Calculated properties

| Formula | Symmetry | System | Method | Remark | Result | measured |
|---|---|---|---|---|---|---|
| Pb7Sn3 intermetallic | No. 12 | biaxially strained by -1% in the (001) plane | r²SCAN | - | minimum optical phonon frequency ω_min at the Γ point (imaginary modes negative) 19.66 1/cm | - |
| BaO6SSe | No. 146 | biaxially strained by +1.6% in the (0001) plane | HSE06+D3 | - | minimum optical phonon frequency ω_min at the Γ point (imaginary modes negative) 30.46 1/cm | - |
| GeHf2S4Se2 | No. 8 | - | HSE06+D3(BJ) | - | volume per atom 22.0 Å^3/atom | - |
| silver thallium bismuth chloride Ag2TlBiCl6 | No. 146 | - | r²SCAN | without LO-TO splitting | top zone-centre optical mode 252 1/cm | - |
| Cu3Au-type Cu3Pt | - | - | TPSS | - | formation energy per atom -0.14 eV/atom | formation enthalpy = -43.2 kJ/mol |
| NiZn4Cu2 intermetallic | No. 139 | - | HSE06 | - | volume per atom 14.0 Å^3/atom | - |
| HRhS2 | No. 31 | biaxially strained by +2% in the (010) plane | rVV10 | - | strain energy E_s 6.251 meV/atom; half-trace of the in-plane stress tensor (compression negative) 3.022 GPa | - |
| GeSi2 | No. 164 | pressurized to 1.5 GPa | HSE06 | - | calculated direct band gap 2.014 eV | - |
| rhodium nickel aluminum germanide Rh2Ni4AlGe5 | No. 139 | - | optB88-vdW | - | calculated energy band gap 0.00 eV | - |
| InS | P63/mmc | - | rVV10 | - | volume per atom 27.1 Å^3/atom | InS (Pnnm): volume = 23.29 Å³/atom (diffraction) |
| CsInMo2O8 | P-3m1 | - | GGA-PBEsol | - | volume per atom 20.1 Å^3/atom | - |
| mercury beryllium selenide Hg3Be2Se5 | No. 160 | - | HSE06 | - | calculated energy band gap 0.52 eV | - |